Q: What does HSE give for Mg2AsP7 [#1] (ε_[001] = -1%, uniaxial)?
A: The cell length a is 5.141 Å, the cell parameter along the b axis is 5.207 Å, the c-axis length is 7.512 Å, the ρ is 2.842 g/cm^3, the mean nearest-neighbour distance is 2.271 Å and the shortest Mg–X distance (X in the first shell) is 2.590 Å.

Task: estimate the MACE-MPA-0 (machine-learned potential) result for Co3Mn [#123].
Answer: volume 12 Å3/atom

Q: What does r²SCAN give for In7PAs4Sb2 [R3m]?
A: The K0 is 53 GPa.

Task: estimate the PET-OMat-S (machine-learned potential) result for BeCdPb2Se4 [#156].
Answer: volume 31 Å3/atom

Task: estimate the SevenNet-0 (machine-learned potential) result for InPdF6 [#2] (ε_[100] = -2.4%, uniaxial).
Answer: strain energy 0.565 meV/atom and uniaxial stress σ (positive in tension) -0.541 GPa

Q: What does GGA-PBEsol give for CoTa [#221] (-1% biaxial strain parallel to (001)) (remark: not the ground state)?
A: The volume is 14 Å3/atom.

Task: estimate the SCAN result for Zn7CdS7Se [#156] (remark: doubtful: it includes the strain energy of another functional's geometry).
Answer: formation energy -0.9 eV per atom

Task: estimate the MACE-MPA-0 (machine-learned potential) result for Sb2Te2Se [#71].
Answer: volume 32 Å3/atom
Experimentally, Sb2Te2Se (R-3m) has a volume of 30.32 Å³/atom (302 K, diffraction).

Q: What does MS-B86bl give for Ni7Pt [#187] (ε_[11-20] = +1.5%, uniaxial)?
A: The net magnetization is 0.7 μB per atom.

Task: estimate the PBEsol+D3 result for C20H20F6O4PS12 [#2] (external pressure of 1 GPa).
Answer: electronic density of states near the Fermi level (within about 0.4 eV) 0.066 states/eV per atom

Task: estimate the DFT-LDA result for Sr2Ni4Si3 [I-4m2] (on the lattice of Sr2Pt4Si3).
Answer: spin polarization near the Fermi level -7.70 % and highest spin moment of any atom 0.239 Bohr magnetons

Task: estimate the GGA-PBEsol result for Ti4MnAg3 [P4/mmm].
Answer: net magnetization 0.2 μB per atom

Task: estimate the GGA-PBEsol result for CdCoFe [#156] (cell parameters taken from FeCoIn).
Answer: net magnetization 1.3 μB per atom

Q: What does r²SCAN give for Na2Li2TiS2O2 [C2/m] (at 12 GPa)?
A: The threshold energy for strong absorption (10 per micrometer) is 1.867 eV, the optical reflectance for 589 nm light is 25.14 %, the n(589 nm) is 2.736, the imaginary part of the refractive index at 589 nm is 0.813, the n(193 nm) is 2.364 and the imaginary part of the refractive index at 193 nm is 0.975.

Task: estimate the SCAN result for Hf7In [Cmmm] (at 3 GPa).
Answer: electronic density of states near the Fermi level (within about 0.2 eV) 1.050 states/eV per atom

Task: estimate the PBEsol+SOC result for MnTiHfBa3O9 [#156].
Answer: highest spin moment of any atom 2.654 Bohr magnetons and largest magnitude of the atomic orbital moment μL 0.025 Bohr magnetons